First-principles data

[optB88-vdW] orthorhombic LaYPdZn (Amm2): electronic density of states near the Fermi level (within about 0.2 eV) = 1.037 states/eV per atom, ⟨vF⟩ = 2.664 10⁵ m/s
[N12] cubic GaNbF₆ (Fm3̄m): computed electronic band gap = 3.2 eV
[optB86b-vdW] rhombohedral ordered In₀.₅Al₀.₅P₀.₅As₀.₅ (R3m), at p = 3 GPa: V/N = 24 A^3/atom
[HISS+SOC] tetragonal BaRhSi₃ (I4mm): V/N = 19 A^3/atom
[HSE12s] cubic MnFeAl₂ (Fm3̄m): magnetic moment = 1.6 μ_B/atom; vs experiment: MnFeAl2 (alloy, Pm-3m): saturation moment per atom 0.44 μB (2 K, SQUID)
[GGA-PBEsol] CdNiC2O6 (R-3): V/N = 10 A^3/atom
[TASK] trigonal Ca₂SCl₂ (P3̄m1): average electron effective mass = 0.75 m_0
[r²SCAN] tetragonal CaFe₂Si₂N (I4/mmm): theoretical density = 4.415 g/cm^3, average nearest-neighbor distance ⟨dNN⟩ = 2.062 angstrom, lattice parameter a = 3.647 angstrom, cell parameter along the c axis = 12.55 angstrom, Fe-site bond length averaged over the 4 nearest neighbours = 2.305 angstrom